Simulation summary

At the PET-OMAD-S+D3(BJ) (machine-learned potential) level, delafossite CuAlO₂ (R3̄m, No. 166) (ε_[11̄00] = +3%, uniaxial) shows a volume of 9.9 Å³ per atom. In experiments on unstrained CuAlO2 (R-3m), the volume is 10.04 Å³/atom (diffraction).